{"formula": "LiYSn", "sg": "Pnma", "xc": "PBE", "volume per atom [Å^3/atom]": 23.3}
{"formula": "CoB2O3F2", "sg": "Cmc21", "xc": "r²SCAN+U+rVV10", "volume per atom [Å^3/atom]": 9.6}
{"formula": "K2MoO4", "sg": "C2/m", "xc": "r2SCAN", "volume per atom [Å^3/atom]": 18.1, "lab value": "volume = 18.21 Å³/atom (diffraction)"}
{"formula": "Ba5Al16S29", "sg": "P1", "xc": "HSEsol", "volume per atom [Å^3/atom]": 22.7}
{"formula": "EuHF3", "sg": "P21/m", "xc": "r2SCAN", "volume per atom [Å^3/atom]": 11.9}
{"formula": "Li2CrO3", "sg": "R3m", "xc": "r²SCAN+U", "volume per atom [Å^3/atom]": 8.4}
{"formula": "Ra2FePdO6", "sg": "C2/m", "xc": "r²SCAN+U", "volume per atom [Å^3/atom]": 15.2}
{"formula": "orthorhombic SnSe", "sg": "Pnma", "xc": "r²SCAN+rVV10", "volume per atom [Å^3/atom]": 27.2, "lab value": "SnSe (Fm-3m): volume = 27.27 Å³/atom (diffraction)"}
{"formula": "low-cristobalite AlPO4", "sg": "C2221", "xc": "r2SCAN", "volume per atom [Å^3/atom]": 14.7, "lab value": "AlPO4 (P3221): volume = 12.88 Å³/atom (298 K, diffraction)"}
{"formula": "ReB2-type OsB2", "xc": "r2SCAN", "volume per atom [Å^3/atom]": 9.0, "lab value": "OsB2 (Pmmn): volume = 9.18 Å³/atom (diffraction)"}
{"formula": "FeAsSe", "sg": "P212121", "xc": "r2SCAN", "volume per atom [Å^3/atom]": 16.2}
{"formula": "RbRuO3", "sg": "Pm-3m", "xc": "r2SCAN", "volume per atom [Å^3/atom]": 12.2}
{"formula": "YFeGe2", "sg": "Cmcm", "xc": "r2SCAN", "volume per atom [Å^3/atom]": 18.3}
{"formula": "Ca4OCl6", "sg": "R3m", "xc": "PBE", "volume per atom [Å^3/atom]": 26.4}
{"formula": "spinel ZnAl2S4", "xc": "r2SCAN", "volume per atom [Å^3/atom]": 17.9, "lab value": "volume = 17.88 Å³/atom (diffraction)"}
{"formula": "Lu3O3N", "sg": "Cmcm", "xc": "r²SCAN+rVV10", "volume per atom [Å^3/atom]": 12.9}
{"formula": "CaNi2O4", "sg": "Imma", "xc": "r²SCAN+U", "volume per atom [Å^3/atom]": 11.2}
{"formula": "RbCu2VSe4", "sg": "Ama2", "xc": "PBE", "volume per atom [Å^3/atom]": 26.7}
{"formula": "Na3LaAl2P4", "sg": "Cm", "xc": "r2SCAN", "volume per atom [Å^3/atom]": 22.7}
{"formula": "UAsS", "sg": "P4/nmm", "xc": "r²SCAN+rVV10", "volume per atom [Å^3/atom]": 21.1, "lab value": "volume = 20.41 Å³/atom (diffraction)"}
{"formula": "Tl2Lu3AsTe4", "sg": "R-3m", "xc": "r²SCAN+rVV10", "volume per atom [Å^3/atom]": 30.6}
{"formula": "Rb2CuBeCl6", "sg": "Pc", "xc": "r²SCAN+rVV10", "volume per atom [Å^3/atom]": 25.6}
{"formula": "LiPt2Zn", "sg": "I4/mmm", "xc": "r²SCAN+rVV10", "volume per atom [Å^3/atom]": 13.4}
{"formula": "Pb(OH)4", "sg": "I41", "xc": "r²SCAN+rVV10", "volume per atom [Å^3/atom]": 9.2}
{"formula": "FeCrVO7", "sg": "Pm", "xc": "PBE", "volume per atom [Å^3/atom]": 30.0}
{"formula": "C3PO2", "sg": "P1", "xc": "r2SCAN", "volume per atom [Å^3/atom]": 12.1}
{"formula": "Co4OCl6", "sg": "F-43m", "xc": "r²SCAN+U", "volume per atom [Å^3/atom]": 23.3}
{"formula": "Fe4O3(PO4)2", "sg": "P-1", "xc": "PBE", "volume per atom [Å^3/atom]": 14.0}
{"formula": "Hf3S", "sg": "I-4", "xc": "r²SCAN+rVV10", "volume per atom [Å^3/atom]": 18.5}
{"formula": "K3Mo2NF6", "sg": "I4/mmm", "xc": "r2SCAN", "volume per atom [Å^3/atom]": 15.8}
{"formula": "Gd4BiO4Br", "sg": "P42/mmc", "xc": "r2SCAN", "volume per atom [Å^3/atom]": 19.9}
{"formula": "AgBi(SeO4)2", "sg": "I-4", "xc": "HSE06", "volume per atom [Å^3/atom]": 13.0}